DFT results

According to MACE-MPA-0 (machine-learned potential), Pb3Si5 [Cm] has a θD^el of 181.8 K.
According to PET-OMat-S (machine-learned potential), PbCaSr2Te4 [P2/m] (remark: without LO-TO splitting) has a highest phonon wavenumber at q = 0 (without LO–TO splitting) of 166 cm-1.
At the DD-r2SCANH level, hexagonal molybdenum(IV) telluride (-1% biaxial strain in the (0001) plane) shows a calculated smallest direct gap of 1.432 eV. Experiment gives unstrained MoTe2 (P63/mmc) a smallest direct gap of 1.03 eV (room-temperature photoluminescence).
At the RS-DDH level, scandium orthotantalate (ScTaO4) [Cmc21] shows a calculated VBM–CBM gap of 5.78 eV.
At the r²SCAN level, In4Ag3CdSr4 [Pm] shows a formation energy per atom of -0.48 eV/atom.
According to DFT-LDA, NbTiN2 [I41/amd] has a density of states within about 0.2 eV of the Fermi energy of 0.454 states/eV per atom.
According to r2SCAN+SOC, InYSe2 [Amm2] (remark: doubtful: the gap is so narrow that the bands may be inverted) has an electron band mass of 0.14 m_e.
According to r²SCAN, CuZrGe2 [P4/nmm] has a lattice parameter a of 3.789 Å, a length of lattice vector c of 9.191 Å, a ρ of 7.553 g/cm3 and an average nearest-neighbor distance of 2.601 Å.
At the PET-OMAD-S (machine-learned potential) level, BeGaAlSe4 [I-4] shows a bulk modulus K of 48 GPa.
According to SCAN+rVV10, SnAlAgS4 [I-4] has a calculated VBM–CBM gap of 2.02 eV.
At the HSE level, O3-MoLiO2 shows a lowest Γ-point phonon frequency excluding acoustic modes (imaginary reported as negative) of 256.7 cm-1.
According to PET-OMAD-S (machine-learned potential), Ga6Sb3Se2S [C2/m] has an atomic volume of 21.2 A^3/atom.